Calculated properties

Heusler FeCo2Ge [Fm-3m], at 7.5 GPa
functional: CHGNet 0.3.0 (machine-learned potential)
volume: 11.3 Å³ per atom

rock-salt SrO [Fm3̄m, no. 225], at 20 GPa
functional: SevenNet-0+D3(BJ) (machine-learned potential)
volume: 14.5 Å³ per atom
experiment: SrO (Fm-3m) at ambient pressure: volume = 17.19 Å³/atom (298 K, diffraction)

B2 MgPd, +2% uniaxial strain along [001]
functional: EAM (force field)
volume: 17.9 Å³ per atom
experiment: unstrained MgPd (Pm-3m): volume = 15.78 Å³/atom (diffraction)

ordered LiTa₀.₅Nb₀.₅O₃ [Fm3̄m, no. 225]
functional: r2SCAN
volume: 12.2 Å³ per atom